Q: What does vdW-DF-cx give for MoSeTe (R3m) (remark: without LO-TO splitting)?
A: The highest-frequency Γ mode without LO–TO splitting is 317 cm⁻¹.

Q: What does r2SCAN+rVV10 give for Si3Ge2Sn (I-4m2) (-2.4% uniaxial strain along [001])?
A: The mean atomic volume is 22.7 Å^3/atom.

Task: estimate the PET-MAD-S 1.6 (machine-learned potential) result for palladium platinum chloride (PdPtCl₆) (R-3).
Answer: bulk elastic modulus 45 GPa

Task: estimate the rev-vdW-DF2 result for MgHfCuZn (Imm2) (remark: doubtful: the cell isn't fully relaxed).
Answer: mean atomic volume 16.7 Å^3/atom

Q: What does r2SCAN+D3(BJ) give for thortveitite-type In₂Si₂O₇ (+1% uniaxial strain along [001])?
A: The E_strain is 0.575 meV atom⁻¹ and the stress along the uniaxial loading direction (positive for tension) is 1.564 GPa.

Q: What does N12-SX give for SnPtS2TeSe (C2/m) (-2.4% uniaxial strain along [010])?
A: The calculated Eg is 1.32 eV.

Q: What does HSE06 hybrid DFT give for intermetallic TiMoNi (Fmmm) (remark: doubtful: it includes the strain energy of another functional's geometry)?
A: The formation enthalpy is -0.09 eV per atom.

Task: estimate the r2SCAN meta-GGA result for ordered Ta₀.₂₅Nb₀.₇₅ (P4/nmm) (on the lattice of TaW3).
Answer: mean distance to the closest neighbouring atom 2.761 Å and average first-shell bond length around the Nb site 2.853 Å

Task: estimate the DFT-LDA result for titanium niobium tantalum carbide (TiNbTaC₃) (Imm2) (remark: doubtful: it includes the strain energy of another functional's geometry).
Answer: formation enthalpy -0.79 eV per atom

Task: estimate the DFT (PBEsol) result for titanium tungsten silicide (Ti₂WSi₆) (C222).
Answer: room-temperature resistivity 15.3 μΩ-cm

Q: What does DFT (PBEsol) give for Ti₂CSi MAX phase (+1.5% biaxial strain in the (0001) plane)?
A: The E_strain is 5.905 meV atom⁻¹ and the mean biaxial stress (tension positive) is 4.827 GPa.

Task: estimate the DFT (PBEsol) result for Pt2Zn4AlSi (P-6m2).
Answer: room-temperature resistivity 11.0 μΩ-cm

Q: What does DFT-LDA give for hafnium zirconium titanium selenide (HfZrTiSe₆) (P312)?
A: The mean atomic volume is 22.1 Å^3/atom.

Q: What does PET-MAD-S 1.6 (machine-learned potential) give for Cs₂SbF₅ (Cmcm)?
A: The formation enthalpy is -2.85 eV per atom.

Q: What does OFR2 give for CdZn3STe3 (Amm2)?
A: The electron band mass is 0.13 m₀.

Q: What does HSE06 hybrid DFT give for ordered La₃N₂Se₀.₅S₀.₅ (C2/m)?
A: The mean density of states in a window of roughly ±0.4 eV centred on EF is 0.194 states/eV per atom.

Task: estimate the LAK result for intermetallic VPt (P4/mmm) (-2% biaxial strain in the (001) plane).
Answer: mean atomic volume 14.0 Å^3/atom
In the lab, unstrained VPt (P4/mmm) shows a volume of 14.08 Å³/atom (diffraction).

Task: estimate the PET-MAD-S 1.6 (machine-learned potential) result for LuHg₂AgSe₂S₂ (Cm) (remark: without LO-TO splitting).
Answer: highest-frequency Γ mode without LO–TO splitting 297 cm⁻¹

Task: estimate the HSEsol result for intermetallic LaZrBi (P4/nmm).
Answer: mean atomic volume 28.4 Å^3/atom

Q: What does r2SCAN+rVV10 give for SrGe₂BrCl₅ (Cm) (remark: doubtful: the cell and its end members may not have kept one structure)?
A: The formation energy referenced to the C2/m phases of SrGe₂Br₆ and SrGe₂Cl₆ is -15.62 meV atom⁻¹.

Task: estimate the DFT (PBEsol) result for Mo4InGeC2 (P-6m2).
Answer: bulk elastic modulus 208 GPa

Q: What does DFT (PBEsol) give for TiNa₂TeO₆ (Fm-3m) (remark: without LO-TO splitting)?
A: The highest-frequency Γ mode without LO–TO splitting is 887 cm⁻¹.

Task: estimate the SOGGA result for AgGeP (R3m) (remark: doubtful: the gap is so narrow that the bands may be inverted).
Answer: direction-averaged hole mass mh (harmonic mean) 0.264 m₀

Task: estimate the RS-DDH result for ordered In₂Se₂.₅S₀.₅ (Cm).
Answer: calculated Eg 1.27 eV